triclinic GaPSSe3 (space group P1) | PET-OMAD-S (machine-learned potential) (remark: without LO-TO splitting) | top optical phonon 499 cm⁻¹
tetragonal LaTaAsO (space group P4/nmm) | GGA-PBEsol (remark: without LO-TO splitting) | top optical phonon 441 cm⁻¹
hexagonal CePdP (space group P6_3/mmc) | PET-OMat-S (machine-learned potential) (remark: without LO-TO splitting) | top optical phonon 294 cm⁻¹
zinc-blende gallium mononitride, under +1.5% shear between [110] and [001] | r²SCAN (remark: without LO-TO splitting) | top optical phonon 551 cm⁻¹ [lab value: unstrained GaN (F-43m): highest zone-centre phonon 552 cm⁻¹]
Zr2Co (space group I4/mcm) | HSE (remark: without LO-TO splitting) | top optical phonon 212 cm⁻¹
cubic YCrF6 (space group Fm-3m), keeping the YTiF6 lattice | GGA-PBEsol (remark: without LO-TO splitting) | top optical phonon 591 cm⁻¹
monoclinic Ag2CaCl4 (space group C2/m) | r2SCAN+D3(BJ) (remark: without LO-TO splitting) | top optical phonon 243 cm⁻¹
tetragonal Y3LiCu2 (space group P4/mmm) | HSE (remark: without LO-TO splitting) | top optical phonon 337 cm⁻¹
ZrSnPtS6 (space group P3m1) | rVV10 (remark: without LO-TO splitting) | top optical phonon 339 cm⁻¹
cubic FeVF6 (space group Fm-3m), keeping the FeNbF6 lattice | r²SCAN (remark: doubtful: the cells may be in different spin or electronic states, so their differences needn't come from the stated change; without LO-TO splitting) | top optical phonon 345 cm⁻¹
monoclinic Cd2HgSeTe2 (space group Cm), under +1.12% shear between [001] and [010] | Stillinger-Weber (force field) (remark: without LO-TO splitting) | top optical phonon 233 cm⁻¹
tetragonal Cs2K2OAt2 (space group I4/mmm), keeping the Cs2Rb2OAt2 lattice | PET-MAD-S 1.6+D3(BJ) (machine-learned potential) (remark: without LO-TO splitting) | top optical phonon 251 cm⁻¹
orthorhombic Ba2Sb2O7 (space group Imma), keeping the Sr2Sb2O7 lattice | r²SCAN (remark: without LO-TO splitting) | top optical phonon 826 cm⁻¹
MgYCu4 (space group F-43m), on the lattice of MgYCo4 | r²SCAN (remark: without LO-TO splitting) | top optical phonon 296 cm⁻¹
Li2ZrP2 (space group P-3m1) | HSE (remark: without LO-TO splitting) | top optical phonon 431 cm⁻¹
In2SnTeO8 (space group Cmmm), at 2 GPa | HSE (remark: without LO-TO splitting) | top optical phonon 789 cm⁻¹
monoclinic Cu2ZnSnSeTe3 (space group Cm), +3% isotropic strain within the (001) plane | PET-OMat-S (machine-learned potential) (remark: without LO-TO splitting) | top optical phonon 186 cm⁻¹
hexagonal VTe2 (vanadium(IV) telluride) (space group P-6m2), keeping the MoTe2 lattice | r2SCAN+rVV10 (remark: without LO-TO splitting) | top optical phonon 311 cm⁻¹
orthorhombic ZrRhPdAu (space group Pmmm) | PET-MAD-S 1.6 (machine-learned potential) (remark: without LO-TO splitting) | top optical phonon 187 cm⁻¹
cubic YZrIn2 (space group Fm-3m) | HISS (remark: without LO-TO splitting) | top optical phonon 167 cm⁻¹
MgRhSb (space group F-43m) | HISS (remark: without LO-TO splitting) | top optical phonon 252 cm⁻¹
cubic In4BiSb3 (space group P-43m), +0.8% uniaxial deformation along [001] | r²SCAN (remark: without LO-TO splitting) | top optical phonon 168 cm⁻¹
cubic Nb6RuSn (space group Pm-3) | HSE (remark: without LO-TO splitting) | top optical phonon 267 cm⁻¹
Cd2Sn3O8 (space group C2/m) | HSE (remark: without LO-TO splitting) | top optical phonon 668 cm⁻¹
cubic Ar (argon) (space group Pm-3n), under 6 GPa | r2SCAN+D3(BJ) (remark: without LO-TO splitting) | top optical phonon 263 cm⁻¹
monoclinic Ca3WO6 (tricalcium tungstate) (space group C2/m) | GGA-PBEsol (remark: without LO-TO splitting) | top optical phonon 808 cm⁻¹ [lab value: Ca3WO6 (P21/c): highest zone-centre phonon 811 cm⁻¹ (powder, Raman)]
AuCdAlS3 (space group Cm) | HSE (remark: without LO-TO splitting) | top optical phonon 477 cm⁻¹
trigonal Sr3SSe2 (space group P-3m1), under 1 GPa | r2SCAN+D3(BJ) (remark: without LO-TO splitting) | top optical phonon 245 cm⁻¹
tetragonal SrLa2Hg3 (space group P4/mmm), under +1.5% shear between [100] and [001] | PET-MAD-S 1.6 (machine-learned potential) (remark: without LO-TO splitting) | top optical phonon 115 cm⁻¹
Ba2CdTe2F2 (space group P-4m2), on the lattice of Ba2ZnTe2F2 | r²SCAN (remark: without LO-TO splitting) | top optical phonon 270 cm⁻¹
trigonal LuHfNbO6 (space group P-31c) | r²SCAN (remark: without LO-TO splitting) | top optical phonon 728 cm⁻¹
SiS (space group Cmc21), +2% biaxial strain in the (010) plane | rVV10 (remark: without LO-TO splitting) | top optical phonon 551 cm⁻¹